Simulation summary

compound, symmetry, system, functional, result, experiment
CsRbPdBr5Cl, No. 44, -, DFT-PBEsol, ΔEf -1.2 eV/atom, -
ullmannite nickel antimony sulfide, -, (001)-plane biaxial strain: +0.8%, DFT-PBE, computed Eg 0.0 eV, "unstrained NiSbS (P213): band gap 0 eV (metallic, no gap)"